Crystal  Symmetry  Case  Method  Remark  ΔEf [eV per atom]  lab value
SnCdI2Br2  C2/m  -  rev-vdW-DF2  -  -0.93  -
Ta4N4Se3S  I4mm  -  DFT-PBEsol  -  -0.87  -
CaPd2As2  I4/mmm  -  DFT-PBEsol  -  -0.75  -
TaW2MoP4  Pmm2  -  DFT-PBEsol  doubtful: it includes the strain energy of another functional's geometry  -0.69  -
Cu3Co2  R-3m  -  MACE-MPA-0 (machine-learned potential)  -  0.12  -
H5P3O10  P-1  -  r2SCAN+D3(BJ)  -  -1.78  -
Ag2As2S3Te2Se  Cm  -  DFT-r2SCAN  doubtful: it includes the strain energy of another functional's geometry  0.01  -
VLu2AsS8  I-4m2  -  DFT-PBE  doubtful: it includes the strain energy of another functional's geometry  -0.95  -
Pb2Cs2Cl3IBr2  Pmm2  -  MACE-MPA-0 (machine-learned potential)  -  -1.49  -
Zr2AlC MAX phase  P63/mmc  -  DFT-r2SCAN  -  -0.78  -
HfSrTe6  Amm2  free-standing 2D crystal, 1-layer-thick film  SevenNet-0 (machine-learned potential)  doubtful: it includes the strain energy of another functional's geometry  -0.70  -
RhO2  P42/mnm  -  RPBE  -  -0.70  formation enthalpy = -245 kJ/mol (extrapolated from measurements at 850 to 1,050 K, at 298 K, from a solid-state electrochemical cell's emf)
cubic InP  F-43m  -  PET-OMAD-S (machine-learned potential)  -  -0.20  formation enthalpy = -85 kJ/mol (cubic)
rutile-type IrO2  -  -  RPBE  doubtful: it includes the strain energy of another functional's geometry  -0.62  formation enthalpy = -58 kcal/mol (298 K)
Cu3Ni2  R-3m  -  PET-OMat-S (machine-learned potential)  -  0.00  -
Hf2S2SeTe  Pm  -  PET-OMat-S (machine-learned potential)  doubtful: it includes the strain energy of another functional's geometry  -1.32  -
HCdOCl  P63mc  -  DFT (LDA)  doubtful: it includes the strain energy of another functional's geometry  -1.30  formation enthalpy = -498 kJ/mol (powder, 298 K, observed value from the National Bureau of Standards thermochemical tables)
NbV2As  Ama2  -  DFT-PBEsol  -  -0.43  -
Ni2Co2V4Si3Ge  Fmm2  -  DFT-PBE  -  -0.40  -
wurtzite InAs  -  -  PET-OMAD-S (machine-learned potential)  -  -0.19  InAs (F-43m): formation enthalpy = -58.6 kJ/mol (298 K)
W2SSe2Te  Cm  -  r2SCAN+D3(BJ)  -  -0.55  -
Hg3Cd3SeS2Te3  Cm  -  DFT-PBEsol  -  -0.28  -
Al2Sc5N7  C2/m  -  DFT-PBEsol  -  -1.80  -
ZnGeS3  R3c  -  PBE+D3(BJ)  -  -0.40  -